{"compound": "BaZnInGa2", "space_group": "Imm2", "system": "(010) surface, 11.3 Å film", "method": "HSE06", "remark": "doubtful: it includes the strain energy of another functional's geometry", "γ_surf [J/m²]": 0.71}
{"compound": "Mn3Ge", "space_group": "P63/mmc, No. 194", "method": "PBEsol", "electronic density of states near the Fermi level (within about 0.4 eV) [states/eV per atom]": 1.229, "spin polarization around the Fermi energy [%]": 40.01, "maximum local spin moment [μ_B]": 1.462, "experiment": "ordered moment = 2.2 μB (for Mn, give or take 0.1, at 10 K, by polarised neutron diffraction, on a single crystal)"}
{"compound": "ScGe", "space_group": "Pnma, No. 62", "system": "(001)-oriented surface, 5.4-Å-thick slab", "method": "WC", "remark": "doubtful: it includes the strain energy of another functional's geometry", "γ_surf [J/m²]": 1.77}
{"compound": "TiVO4", "space_group": "I41md, No. 109", "method": "PBEsol", "lowest optical phonon frequency at Γ (imaginary shown as negative) [cm⁻¹]": 107.7}